First-principles data

Within r²SCAN, TiTaCd2 [P4/mmm] is found to have a density of 10.12 g/cm³, a mean distance to the nearest neighbour of 2.864 Å, a lattice constant a of 2.864 Å, a lattice constant c of 9.077 Å and a mean distance from the Cd site to its 12 nearest neighbours of 2.982 Å. Within DFT-LDA, tetragonal vanadium pentafluoride [#85] (P = 6 GPa) is found to have a volume of 10.1 Å³/atom. When VF5 (Pnma) at ambient pressure is measured, the volume is 14.16 Å³/atom (diffraction). Within HISS+SOC, tetragonal potassium strontium tin telluride (K2SrSnTe4) [#121] (uniaxial [100] strain of +1.5%, laterally clamped) is found to have a calculated smallest direct gap of 1.921 eV. Within GGA-PBEsol, L12 PtFe3 [#221] is found to have a density of states within about 0.4 eV of the Fermi level of 1.244 states/eV per atom, a spin polarisation near the Fermi level of -26.65 %, a highest zone-centre vibration of the computed cell of 297.1 cm⁻¹ and a largest spin moment on one atom of 2.643 μB. Measurements on it find an ordered moment of 2.7 μB (Cu3Au type, for Fe, 4.2 K, atomically ordered). Within HSE, rhombohedral Ge1 Se1 Y2 [#166] is found to have a calculated band gap of 0.00 eV. trigonal C4 Ge1 Hf1 Ti2 [#156] was studied in EV93, where its calculated smallest direct gap equals 1.167 eV. Within MS2, half-Heusler LiAlSi is found to have a formation energy of -0.24 eV/atom. orthorhombic W-Co compound WCo [#51] was studied in r²SCAN, where its lowest optical phonon at the zone centre (negative if imaginary) equals 64.27 cm⁻¹. Within r2SCAN+D3(BJ), orthorhombic Ca1 Cl3 Cs2 I1 [#71] is found to have a mean electronic relative permittivity of 2.557 and a long-wavelength refractive index (mean over directions) of 1.599. Within HSE, monoclinic Al2 S1 Se1 Te1 [#9] (in the unit cell of Ga2SeSTe) (remark: without LO-TO splitting) is found to have a highest zone-center phonon frequency of 458 cm-1. monoclinic gallium vanadate [#12] was studied in r2SCAN+D3(BJ), where its calculated band gap equals 2.56 eV. Within GGA-PBEsol, tetragonal Y-Sc-Zr compound YScZr [#107] is found to have a lowest optical phonon at the zone centre (negative if imaginary) of 108.4 cm⁻¹. Within r2SCAN+rVV10, monoclinic magnesium cadmium sulfide (MgCd5S6) [#8] ((010)-plane biaxial strain: -1.2%) is found to have a calculated band gap of 1.85 eV. Within B3LYP, orthorhombic Al6 As5 Sb1 [#21] is found to have a calculated smallest direct gap of 2.371 eV. Within optB86b-vdW, trigonal Hf2 S2 Se4 Sn1 [#156] is found to have a formation energy of -1.11 eV/atom. Within DFT-LDA, orthorhombic silver tin telluride (Ag2SnTe3) [#36] (remark: doubtful: the gap is so narrow that the bands may be crossed or inverted) is found to have a calculated band gap of 0.06 eV. Experiment gives Ag2SnTe3 (phase not stated) a band gap of 0.08 eV (thermal gap, transport).